Computed values

HfGe2 (hafnium digermanide) (Fddd, orthorhombic), (311) face | r²SCAN | surface energy 1.41 J/m2
Ru4GaGe3 (ruthenium gallium germanide) (Im-3m, cubic) | r²SCAN+rVV10 | volume 13.4 Å³/atom
Sr2PtInGaAs3 (P3m1) | r²SCAN | bulk modulus 63 GPa
KGeH3 (potassium germyl) (Pnma, orthorhombic) | r²SCAN | formation energy -0.18 eV/atom
Fe2Pd3 (Cmcm) | r²SCAN | ratio of the second-greatest to the greatest of the three principal plasma energies 0.98 | share of sunlight that a flat surface absorbs 37 % | transmittance of daylight through a film 10 nm thick 19 % | plasmonic quality −ε1/ε2 at 633 nm 0.02 | reflectance at 633 nm 56 % | contrast of the reflectance between polarisations at 633 nm 5 points
CuRhO2 (P63/mmc), temperature: 300 | HSE | lattice thermal conductivity in its best direction at 300 K by the Boltzmann equation in HSE06 120.65 W/(m K) | mean lattice thermal conductivity with one isotope of each element at 300 K by the Boltzmann equation in HSE06 123.73 W/(m K) | share of the heat-carrying phonons' scattering that is by four-phonon collisions at 300 K by the Boltzmann equation in HSE06 8.6 % | free path beyond which half of the heat is carried at 300 K by the Boltzmann equation in HSE06 164.5 nm | lattice thermal conductivity along a at 300 K by the Boltzmann equation in HSE06 120.65 W/(m K) | lattice thermal conductivity along b at 300 K by the Boltzmann equation in HSE06 120.65 W/(m K)
ScPd2Ge (scandium palladium germanide) (Fm-3m, cubic) | r²SCAN | formation energy -0.79 eV/atom
MgZn2O3 (magnesium zinc oxide) (Imm2, orthorhombic), temperature: 300 | r²SCAN | lattice thermal conductivity along c at 300 K by the Boltzmann equation in r2SCAN 33.02 W/(m K) | rise in the lattice thermal conductivity in r2SCAN at 300 K with one isotope of each element 7.8 %
CaNb2O6 (calcium metaniobate) (P-3, trigonal) | r²SCAN+U | formation energy -3.19 eV/atom [lab value: CaNb2O6 (Pbcn): formation enthalpy -2664 kJ/mol, or -3.068 eV/atom (powder, 298.15 K)]
LiCuSi (lithium copper silicide) (P6_3/mmc, hexagonal) | r²SCAN | spin polarisation of the current, negative for the minority spin 0.00 % | lowest plasma frequency of any direction 6.15 eV | highest plasma frequency of any direction 7.80 eV | resistivity times mean free path 10.9 10⁻¹⁶ Ω m² | resistivity times mean free path, along the best axis 8.8 10⁻¹⁶ Ω m² | resistivity times mean free path, along the worst axis 12.3 10⁻¹⁶ Ω m²
(110) GaAlTeO6 surface (P4_2nm, tetragonal) | r²SCAN | surface energy 1.43 J/m2
GaSiP2ON5 (P1), temperature: 300 | r²SCAN | lattice thermal conductivity along c at 300 K by the Boltzmann equation in r2SCAN 45.62 W/(m K)
Ti2BN (Cmcm, orthorhombic) | isotropic Eliashberg theory in r²SCAN | superconducting temperature by isotropic Eliashberg theory 0.3 K
SrGeAs2 (I-42d, tetragonal) | HSE06+D3 | calculated band gap 0.59 eV
AcTe3 (actinium telluride) (Cmcm, orthorhombic), wavelength: 633, thickness: 10 | r²SCAN+rVV10, from the optical spectrum | plasma energy of the free electrons 5.71 eV
ordered Hg0.25Cd0.75Se (P-4m2, tetragonal), temperature: 300 | r²SCAN+rVV10 | share of the heat-carrying phonons' scattering that is by four-phonon collisions in r2SCAN with dispersion forces at 300 K 35 % | free path beyond which half of the heat is carried at 300 K by the Boltzmann equation in r2SCAN 7.2 nm
ordered AuSbTe0.5Se0.5 (P2_1/c, monoclinic), temperature: 300 | Boltzmann equation in PET-MAD, on a structure that the potential relaxed and DFT didn't | share of the lattice thermal conductivity that is tunnelling between modes at 300 K by the Boltzmann equation in a learned potential 8.62 % | share of the heat-carrying phonons' scattering that is by four-phonon collisions at 300 K by the Boltzmann equation in a learned potential 12.5 % | free path beyond which half of the heat is carried at 300 K by the Boltzmann equation in a learned potential 22.4 nm | lattice thermal conductivity along a at 300 K by the Boltzmann equation in a learned potential 1.52 W/(m K) | lattice thermal conductivity along b at 300 K by the Boltzmann equation in a learned potential 0.63 W/(m K) | lattice thermal conductivity along c at 300 K by the Boltzmann equation in a learned potential 1.81 W/(m K)
NaBa3Hf2Nb2O12 (P-4m2, tetragonal) | G0W0 from r²SCAN | narrowing of the bands at the Fermi level by G0W0 from r2SCAN 9 % | occupied bandwidth by G0W0 from r2SCAN 0.32 eV | quasiparticle weight Z at the Fermi level by G0W0 from r2SCAN 0.58
Cu3VO4 (I-42m), temperature: 600, bands: hse06, doping: 21 | Boltzmann transport at a constant relaxation time (r²SCAN's bands fitted to HSE06's, with spin-orbit coupling) | Seebeck coefficient with 10²¹ holes per cm³ at 600 K from the bands alone 208 μV/K | conductivity mass with 10²¹ holes per cm³ at 600 K 4.14 mₑ | complexity factor with 10²¹ holes per cm³ at 600 K 1.4 | peak power factor with holes at 600 K for 10 fs 29.4 μW/(cm K²) | peak power factor with holes at 600 K for 10 fs along the best axis 29.8 μW/(cm K²) | ratio of the best axis's peak power factor with holes at 600 K to the worst axis's at that doping 1.0
Rb2CdSnTe4 (rubidium cadmium tin telluride) (I-42m, tetragonal), temperature: 300 | Boltzmann equation in r²SCAN+rVV10 | mean lattice thermal conductivity in r2SCAN with dispersion forces at 300 K 0.99 W/(m K) | lattice thermal conductivity in its worst direction at 300 K by the Boltzmann equation in r2SCAN 0.76 W/(m K) | ratio of the best direction's lattice thermal conductivity to the worst's at 300 K by the Boltzmann equation in r2SCAN 1.88 | mean width of the phonons, as a share of their frequency, at 300 K by the Boltzmann equation in r2SCAN 2.42 % | share of the lattice thermal conductivity that is tunnelling between modes at 300 K by the Boltzmann equation in r2SCAN 7.20 %
CuZn2GaS4 (copper zinc gallium sulfide) (I-42m, tetragonal) | DD-r²SCANH with spin-orbit coupling | excess of the least direct gap over the band gap by DD-r2SCANH 0.00 eV
KBaTiTaO6 (R3m, rhombohedral) | r²SCAN | shear modulus 51 GPa | Young's modulus 135 GPa
LiBC (P63/mmc), temperature: 300 | Boltzmann equation in PET-MAD, on a structure that the potential relaxed and DFT didn't | mean lattice thermal conductivity at 300 K by the Boltzmann equation in a learned potential 77.12 W/(m K) | lattice thermal conductivity in its best direction at 300 K by the Boltzmann equation in a learned potential 106.21 W/(m K) | lattice thermal conductivity in its worst direction at 300 K by the Boltzmann equation in a learned potential 18.94 W/(m K) | ratio of the best direction's lattice thermal conductivity to the worst's at 300 K by the Boltzmann equation in a learned potential 5.61 | mean lattice thermal conductivity with one isotope of each element at 300 K by the Boltzmann equation in a learned potential 86.33 W/(m K) | mean width of the phonons, as a share of their frequency, at 300 K by the Boltzmann equation in a learned potential 0.90 %
LaVO4 (lanthanum vanadate) (I4_1/amd, tetragonal), temperature: 300 | Boltzmann equation in PET-MAD, on a structure that the potential relaxed and DFT didn't | share of the lattice thermal conductivity that is tunnelling between modes at 300 K by the Boltzmann equation in a learned potential 4.48 % | share of the heat-carrying phonons' scattering that is by four-phonon collisions at 300 K by the Boltzmann equation in a learned potential 11.3 % | free path beyond which half of the heat is carried at 300 K by the Boltzmann equation in a learned potential 30.9 nm | lattice thermal conductivity along a at 300 K by the Boltzmann equation in a learned potential 5.79 W/(m K) | lattice thermal conductivity along b at 300 K by the Boltzmann equation in a learned potential 5.79 W/(m K) | lattice thermal conductivity along c at 300 K by the Boltzmann equation in a learned potential 9.97 W/(m K)